- Pb6STe5 [No. 164]: r2SCAN V/N 33.4 Å^3/atom
- WMoSe4 [No. 160]: TASK calculated direct band gap 1.418 eV [measured: WMoSe4 (alloy, P63/mmc): smallest direct gap = 1.56 eV (optical absorption at room temperature)]
- Sc4PdNi2Cu [R-3m]: PBEsol E_f -0.53 eV/atom
- 9R-BaSiO3, (11-20)-plane biaxial strain: +1.2%: r2SCAN lowest ω_opt(Γ) (< 0 if imaginary) -90.81 cm⁻¹, mean clamped-ion dielectric constant 3.660, long-wavelength index of refraction (isotropic average) 1.913 [measured: unstrained BaSiO3 (P212121): refractive index = 1.67]
- NSe2O [P-1], at 0.5 GPa: r2SCAN+D3(BJ) lowest ω_opt(Γ) (< 0 if imaginary) 40.27 cm⁻¹
- wurtzite ZnTe [No. 186], [1-100]–[11-20] shear strain: +2.25%: PET-OMat-S (machine-learned potential) mean κ_lat (T = 300 K) 12.79 W/(m·K), κ_lat ⊥ c at room temperature 12.72 W/(m·K), c-axis phonon thermal conductivity κ_ph at room temperature 12.95 W/(m·K), isotopically pure lattice thermal conductivity κ_pure at room temperature, averaged over x, y and z 13.19 W/(m·K) [measured: unstrained ZnTe (F-43m): thermal conductivity = 0.18 W/(cm K) (300 K, lattice part), thermal conductivity = 18 W/(m K) (300 K); unstrained ZnTe (cubic, F-43m): thermal conductivity = 0.18 W/(cm K) (300 K)]
- TiTa2VC3 [No. 160]: SevenNet-0 (machine-learned potential) (remark: doubtful: the cell is unstable against strain in DFT) c44 98.26 GPa, VRH Poisson's ratio 0.290, polycrystalline longitudinal sound velocity 5.577 km/s, v_t (polycrystal) 3.033 km/s, θ_D from elastic constants 442.4 K
- SnGe2SiTe8 [No. 81]: PBEsol θ_D from elastic constants 104.2 K